Calculated properties

* K₂NiO₂ (I4/mmm), (110) slab, 11.1 Å film: PBEsol net magnetization 0.40 μ_B/atom
* CoFe₃ (P4/nmm), (100) slab, 7.0 Å film: r2SCAN net magnetization 2.65 μ_B/atom
* Al₂O₅V (Cmcm): vdW-DF-cx net magnetization 0.12 μ_B/atom
* CuIO₆Sr (P312), (112̄0) slab, 5.1 Å film: r2SCAN+D4 net magnetization 0.00 μ_B/atom
* UCuAs2 (P4/nmm): LDA net magnetization 0.51 μ_B/atom; vs experiment: saturation moment per atom 0.3175 μB (single crystal, magnetisation)
* Ge₂MnSc₂ (P4/mbm), (100) slab, 13.0 Å film: PBEsol (remark: not the ground state) net magnetization 0.58 μ_B/atom
* MgNNi (P4/mmm): PBEsol (remark: doubtful) net magnetization 0.12 μ_B/atom
* Br₆Cs₂Mn (Fm3̄m), (111) slab, 12.2 Å film: HSE06 net magnetization 0.33 μ_B/atom